Computed values

With PBEsol+SOC, we obtain for rhombohedral FeCr2SnO6 (No. 146) a net magnetization of 0.20 μ_B/atom. With DFT (r2SCAN), we obtain for rhombohedral RbOsF6 (No. 166) a net magnetization of 0.38 μ_B/atom. With PBEsol+SOC, we obtain for tetragonal HfVO4 (No. 109) a net magnetization of 0.17 μ_B/atom. With DFT (PBEsol), we obtain for tetragonal Fe2CoSi (No. 119) a net magnetization of 1.22 μ_B/atom. Experiment gives Fe2CoSi (F-43m) a saturation moment per atom of 1.3 μB (polycrystal, 1.8 K, SQUID magnetometry).